Calculated properties

rock salt tin telluride in Fm-3m by HSE06 hybrid DFT -> a-axis length 6.355 Å; vs measured: a = 6.3 Å (rock salt)
EuVO4 in I41/amd by vdW-DF3-opt2 -> a-axis length 7.267 Å, unit-cell parameter c 6.384 Å; vs measured: a = 7.236, c = 6.365 Å (tetragonal zircon-type, 300 K, powder XRD)
type-I clathrate Ba4Cu3Ge20 by LAK -> a-axis length 10.890 Å; vs measured: a = 10.676 Å (diffraction)
Y2Fe14B in P42/mnm by HSE06+D3 -> a-axis length 8.750 Å, unit-cell parameter c 12.067 Å; vs measured: a = 8.76, c = 12.03 Å